First-principles data

1. AgTiO2F (I4/mcm): DD-r2SCANH with spin-orbit coupling calculated band gap 2.88 eV
2. IrTeI (P21/m): HSE06 calculated band gap 1.42 eV
3. monoclinic triboron silicide (P2/m), start: r²SCAN: GW (G₀W₀@r2SCAN) calculated band gap 2.27 eV; vs experiment: SiB3 (Imma): band gap 2.0 eV (diffuse reflectance)
4. orthorhombic Cm₃NiPd₂ (Cmcm): r2SCAN calculated band gap 0.00 eV
5. tetragonal CuEuTeF (P4/nmm): HSE06 calculated band gap 2.18 eV
6. triclinic WInO₄ (P-1): HSE06 calculated band gap 1.58 eV
7. orthorhombic AuHgSCl (Pbcm): HSE06 calculated band gap 3.00 eV
8. CaAgAs (P-62m): HSE06 calculated band gap 0.00 eV
9. tetragonal Al₃LiSb₂Te₂ (P-4m2): HSE06 calculated band gap 2.01 eV
10. cubic SnRh₃B (Pm-3m): PBE calculated band gap 0.00 eV
11. LiSmS2 (R-3m): HSE06 (remark: 4f levels left out) calculated band gap 2.54 eV
12. monoclinic Ba₃P₂Se₈ (C2): r2SCAN calculated band gap 1.31 eV
13. cubic magnesium diiodide (Fd-3m): DD-RSH-CAM with spin-orbit coupling calculated band gap 4.81 eV
14. monoclinic CuNiTe₂O₆ (P2₁/c): HSE06 calculated band gap 2.99 eV
15. orthorhombic diboron trioxide (Fmm2): HSE06 calculated band gap 7.19 eV; vs experiment: B2O3 (amorphous): optical gap 7.2 eV
16. LiAuS (Fddd): HSE06+D3 calculated band gap 1.78 eV
17. cubic PbRhNb (F-43m): HSE06 calculated band gap 1.44 eV
18. RbLu2TaO6 (Cm): HSE06 calculated band gap 5.74 eV
19. rhombohedral Zr₃Te₄ (R-3m): r2SCAN+rVV10 calculated band gap 0.00 eV
20. monoclinic Bi₂Ag₃KO₆ (C2): r2SCAN calculated band gap 1.09 eV
21. trigonal TiScNaF₆ (P-31c): r2SCAN calculated band gap 0.89 eV
22. monoclinic Hg₂CuAsS₄ (Cm): HSE06 calculated band gap 2.00 eV
23. monoclinic NbCsI₄Cl₂ (Cm): HSEsol calculated band gap 1.36 eV
24. monoclinic Tl₂OHCl (P2₁/m): HSE06 calculated band gap 2.72 eV
25. monoclinic Al₃AgTe₅ (C2): HSE06 calculated band gap 2.43 eV
26. tetragonal HgTlLiTe₂ (I-4m2): HSE06 calculated band gap 1.29 eV
27. PbBiF6 (Fm-3m): r2SCAN calculated band gap 0.00 eV
28. tetragonal SiB₂O₅ (I-4): HSE06 calculated band gap 7.70 eV
29. monoclinic KSiBO₄ (Cm): DD-r2SCANH calculated band gap 9.41 eV
30. tetragonal Mg₂CsF₅ (I4₁md): PBE calculated band gap 5.64 eV
31. orthorhombic Li₂RbAs (Pmmn): r2SCAN calculated band gap 1.05 eV
32. tetragonal indium monobromide (P4mm): HSE06 calculated band gap 1.76 eV; vs experiment: InBr (Cmcm): band gap 2.13 eV (an indirect exciton gap, at 2 K, by wavelength-modulated absorption, on a single crystal)